rubidium hexafluoronickelate(IV) (space group No. 225)
functional: r²SCAN
magnetization M: 0.00 μB per atom

GeK2O2S (space group No. 12)
functional: GW (G0W0@r2SCAN)
theoretical electronic band gap: 5.63 eV

pyroxene Ge2LiO6V
functional: r2SCAN+U
magnetization M: 0.00 μB per atom

Al8Mn4Nd (space group No. 139)
functional: r²SCAN
formation enthalpy: -0.35 eV atom⁻¹

HgSe2W (space group No. 187)
functional: r2SCAN+rVV10
mean atomic volume: 22.5 Å3/atom

F6MgMn (space group No. 148)
functional: r2SCAN+U
formation enthalpy: -3.05 eV atom⁻¹

lithium orthoantimonate (space group No. 65)
functional: r²SCAN
shear modulus G: 58.9 GPa
modulus of elasticity: 147 GPa

Cs5GdSe3Te (space group No. 31)
functional: GGA-PBE
mean atomic volume: 53.9 Å3/atom

As2Gd2Ni (space group No. 194)
functional: r²SCAN
bulk modulus: 98 GPa

MoNiO5P (space group No. 15)
functional: r2SCAN+U
formation enthalpy: -2.06 eV atom⁻¹

BaBeO2 (space group No. 122)
functional: HSE
mean atomic volume: 12.5 Å3/atom

SrSc2ThO6 (space group Pmc21)
functional: r²SCAN
density ρ: 6.34 g cm⁻³
energy relative to the most stable decomposition products: 26 meV per atom
cohesive energy per atom: 7.07 eV atom⁻¹

RbGdS4 (space group P4/nbm)
functional: r²SCAN
magnetization M: 0.00 μB per atom

MoCrCo2B6 (space group Amm2)
functional: GGA-PBE
magnetization M: 0.00 μB per atom

Cs2TlLuF6 (space group P21/c)
functional: r²SCAN
mean atomic volume: 21.8 Å3/atom

chalcopyrite AgFeSe2 (space group No. 122)
functional: r²SCAN
highest magnetic moment on any atom: 3.45 Bohr magnetons
magnetisation μ0M: 0.00 T
energy change from FM to the most stable non-FM ordering: -432 meV per magnetic atom

CsCa2Br5 (space group I4/mcm)
functional: r2SCAN+rVV10
density ρ: 4.04 g cm⁻³
cohesive energy per atom: 3.81 eV atom⁻¹

BaRhAsF (space group P4/nmm)
functional: r²SCAN
remark: the magnetic order is undecided
highest magnetic moment on any atom: 0.32 Bohr magnetons
magnetisation μ0M: 0.05 T
magnitude of the spin polarisation of the Fermi-level density of states: 27 %
energy change from FM to the most stable non-FM ordering: 0.0 meV per magnetic atom

rhombohedral Y2Fe17 (space group R-3m)
functional: r²SCAN
highest magnetic moment on any atom: 2.91 Bohr magnetons
magnetisation μ0M: 1.92 T
magnitude of the spin polarisation of the Fermi-level density of states: 47 %
energy change from FM to the most stable non-FM ordering: 151 meV per magnetic atom
experimental value: ordered moment = 1.87 μB (for Fe, 10 K, neutron powder diffraction), saturation moment per atom = 1.79 μB (Th2Zn17 type)

Pt12Si5 (space group No. 87)
functional: r²SCAN
density ρ: 16.42 g cm⁻³
energy relative to the most stable decomposition products: 97 meV per atom
cohesive energy per atom: 5.96 eV atom⁻¹
electronic DOS g(EF): 0.36 per eV per atom
experimental value: density = 16.11 g/cm³ (β, Ni12P5 type)

AsPdYb (space group No. 194)
functional: GGA-PBE
density ρ: 9.42 g cm⁻³
energy relative to the most stable decomposition products: 26 meV per atom
cohesive energy per atom: 3.78 eV atom⁻¹
electronic DOS g(EF): 1.66 per eV per atom

scandium aluminate (space group No. 148)
functional: r²SCAN
density ρ: 3.97 g cm⁻³
energy relative to the most stable decomposition products: 69 meV per atom
cohesive energy per atom: 6.74 eV atom⁻¹
experimental value: ScAlO3 (perovskite, Pnma): density = 4.28 g/cm³

AgAuLa (space group No. 62)
functional: r²SCAN
mean atomic volume: 24.2 Å3/atom

Cr5CsS6Te2 (space group No. 12)
functional: GGA-PBE
theoretical direct gap Eg^dir: 0.45 eV